DFT results

CaZnIn (P-62m) by PBEsol -> B_0 47 GPa
Ca2MgTl4Al2 (C2/m) by MACE-MPA-0 (machine-learned potential) -> θ_D^el 143.4 K
alpha-GaAgO2 (R-3m) by SevenNet-0 (machine-learned potential) -> volume per atom 12.6 Å³/atom [experiment: GaAgO2 (Pna21): volume = 13.59 Å³/atom (293 K, diffraction)]
Ti5HfC3 (C2/m), Sc substitutional on Hf (Sc(Hf)), sublattice concentration 1/4 by PBEsol -> average DOS within approximately ±0.4 eV of the Fermi level 0.705 states/eV per atom